Formula	Space group	System	Functional	Remark	Result	experimental value
GeSi3	R3m	-	rev-vdW-DF2	-	calculated minimum direct band gap 1.106 eV	-
Zr6CN5	P2/m, #10	neutral Zr vacancy (V_Zr) (site 2 of 4), 24-atom cell, from the pure elements	DFT (r2SCAN)	doubtful: it includes the strain energy of another functional's geometry	energy of formation 3.50 eV	-
CuSe (copper(II) selenide)	Pmmn, #59	2D form, 4 layers	PBE+D3(BJ)	-	vacuum work function 4.89 eV	-
anatase-type zirconia	-	(001) face, 10.7 Å film	optB88-vdW	-	ionization potential 5.92 eV	-
GaB3P4	P-43m, #215	-	PET-MAD-S 1.6 (machine-learned potential)	-	E_f -0.30 eV/atom	-
scheelite-type lead tungstate	-	-	DFT (r2SCAN)	-	calculated bandgap energy 3.42 eV	optical gap = 4.2 eV (room-temperature reflectance maximum)
Ru2PAs	Pmc21, #26	(010) face, 13.0 Å film	vdW-DF-cx	doubtful: it includes the strain energy of another functional's geometry	surface energy 2.40 J/m²	-
HfTi6N7	P-1, #2	neutral Ti vacancy (V_Ti) (site 2 of 3), 28-atom cell	DFT (r2SCAN)	-	electronic density of states near the Fermi level (within about 0.4 eV) 0.336 states/eV per atom	-
SnPtS2Se2	-	2D form	DFT-PBEsol	-	effective mass of electrons 0.50 m_0	-
Hf2S	Cmcm	Cl substituting for S, under -0.75% of biaxial strain in the (11-20) plane, 1 in 8	PET-OMat-S (machine-learned potential)	-	substitutional energy 1.54 eV	-
Hf4PdCd	C2/m, #12	-	PET-MAD-S 1.6 (machine-learned potential)	-	Voigt–Reuss–Hill shear modulus 45.82 GPa; VRH Young's modulus 120.9 GPa	-
Ru (ruthenium)	Fm-3m, #225	(110) face, 8.1 Å film	EAM (force field)	-	surface energy 2.90 J/m²	-
FeB2	Pnma	(100) surface, 4.8 Å film	vdW-DF-cx	doubtful: the gap is so narrow that the bands may be crossed or inverted	calculated minimum direct band gap 0.101 eV	-
SrCuSb	P63/mmc, #194	neutral Cu vacancy (V_Cu), 24-atom cell, from the pure elements	PBE+D3(BJ)	doubtful: it includes the strain energy of another functional's geometry	energy of formation 0.23 eV	-
Hf2TiC3	I4/mmm, #139	(110) face, 6.8 Å film	DFT-PBEsol	-	calculated bandgap energy 0.00 eV	-
MgCd2Cl6	P-31m, #162	2D form, 1 layer	revPBE+D3(BJ)	-	ionization potential 8.01 eV	-